PET-OMat-S (machine-learned potential) run on TiPtAl2 (P4/mmm, No. 123) finished: volume = 15.5 Å³ per atom
r²SCAN run on In2Al3As4P (R3m, No. 160) finished: hole mass (harmonic mean over directions) = 0.215 m_e
r²SCAN run on Cu3Ir (I4/mmm, No. 139) finished: energy of formation = 0.14 eV per atom
RS-DDH run on CsAlSe2 (Ama2), on the lattice of CsAlTe2 finished: calculated band gap = 4.42 eV
r²SCAN run on InBPSb (P21/m, No. 11) (remark: doubtful: it relaxed to a cell whose proportions differ from the given one's by over 8%) finished: density of states within about 0.2 eV of the Fermi level = 0.360 states/eV per atom
r²SCAN run on AlGeSi6 (R3) finished: density of states within about 0.2 eV of the Fermi level = 0.212 states/eV per atom
MACE-MPA-0 (machine-learned potential) run on Li2ScO6Cl (R-3, No. 148) finished: volume = 9.8 Å³ per atom
HSE06 run on La3In2Ga (P-3m1, No. 164), uniaxially strained by -1.5% along [11-20] finished: volume = 29.4 Å³ per atom
r²SCAN run on Ba4Ge2SeS7 (P1, No. 1) finished: mean electronic relative permittivity = 4.686, long-wavelength refractive index (mean over directions) = 2.165
HSEsol+SOC run on Sc2MoAl3 (R-3m, No. 166) finished: density of states within about 0.2 eV of the Fermi level = 0.523 states/eV per atom
PBEsol+DMFT run on Ti3Mo3Sb2 (R32, No. 155) finished: largest lasting moment of a d shell in the paramagnet = 0.100 μB, largest instantaneous moment of a d shell = 1.759 μB, mass enhancement of the quasiparticles = 1.147
LDA run on strontium zirconium oxide (SrZrO3) (R-3c, No. 167) finished: volume = 13.5 Å³ per atom [experimental value: SrZrO3 (Pnma): volume 13.79 Å³/atom (diffraction)]